Calculated properties

mTASK predicts that L10 VIr has a density of states within about 0.2 eV of the Fermi level of 0.974 states/eV per atom and a mean Fermi velocity of 4.880 10⁵ m/s.

PBEsol+DMFT predicts that B2 CoFe (Pm-3m, No. 221) has a largest lasting moment of a d shell in the paramagnet of 2.353 μB and a largest instantaneous moment of a d shell of 2.642 μB.

BEEF-vdW predicts that L12-ordered CoPt3 (+1.5% [110] uniaxial strain, lateral dimensions fixed) has a largest spin moment on one atom of 2.061 μB and a uniaxial stress, positive in tension of 4.532 GPa. Experimentally, unstrained CoPt3 (Pm-3m) has an ordered moment of 1.64 μB (for Co, polarized neutron diffraction).

r2SCAN meta-GGA predicts that monoclinic Cs2CdPH (P21/m, No. 11) has a hole mass (harmonic mean over directions) of 2.651 m_e and a median energy of the optical transitions of 4.142 eV.